{"formula": "TiNbSbO6", "sg": "P2_1/c, #14", "xc": "r²SCAN", "cell volume per atom [Å^3/atom]": 12.9}
{"formula": "RbNaSiO3", "sg": "Cmce, #64", "xc": "r²SCAN", "cell volume per atom [Å^3/atom]": 16.9}
{"formula": "CsNb(PO4)2", "sg": "P2_1/m, #11", "xc": "r²SCAN", "cell volume per atom [Å^3/atom]": 17.2, "experimental value": "CsNb(PO4)2 (C2/m): volume = 16.70 Å³/atom (diffraction)"}
{"formula": "Ba2InSbSe5", "sg": "Cmc2_1, #36", "xc": "HSE06+D3", "cell volume per atom [Å^3/atom]": 28.6, "experimental value": "volume = 29.56 Å³/atom (153 K, diffraction)"}